1. trigonal ordered CuCl₀.₅Br₀.₅ [P3m1]: GGA-PBE calculated lowest direct band-gap energy E_dir 0.442 eV
2. tetragonal ordered Sc₀.₇₅In₀.₂₅N [P4/mmm]: GGA-PBEsol calculated lowest direct band-gap energy E_dir 0.226 eV
3. Al4TeSeS2 [P3m1]: PBE+D3(BJ) calculated lowest direct band-gap energy E_dir 1.051 eV
4. zinc blende indium arsenide [F4̄3m], -2.4% isotropic strain within the (001) plane: PBE0 calculated lowest direct band-gap energy E_dir 0.487 eV [experiment: unstrained InAs (F-43m): band gap 0.36 eV]
5. hexagonal In₂GaAlS₆ [P6̄m2], at 2 GPa: revPBE+D3(BJ) calculated lowest direct band-gap energy E_dir 0.542 eV
6. monoclinic ordered Cd₀.₅Hg₀.₅S [Cm], uniaxial strain ε = -1% along [100]: r²SCAN calculated lowest direct band-gap energy E_dir 0.668 eV
7. InAl3N4 [P3m1], -2.4% uniaxial strain along [0001]: HSE06@PBE calculated lowest direct band-gap energy E_dir 2.797 eV
8. orthorhombic ordered Si₀.₅Ge₀.₅ [Pmma]: GGA-PBE calculated lowest direct band-gap energy E_dir 0.605 eV
9. CdZrO2Br2 [P4mm], on the lattice of PbZrO2Br2: PBE0@PBE calculated lowest direct band-gap energy E_dir 3.961 eV
10. SnSiGe2 [P-4m2]: HSEsol (remark: doubtful: the step to a band edge, which was taken from another method's bands, may not hold here) calculated lowest direct band-gap energy E_dir 0.649 eV
11. Sn₂PtSSe₅, freestanding sheet, biaxially strained in plane by +3%: PBE0@PBE calculated lowest direct band-gap energy E_dir 2.687 eV
12. monoclinic ordered Cd₀.₅Hg₀.₅Te [Cm]: r2SCANh calculated lowest direct band-gap energy E_dir 0.670 eV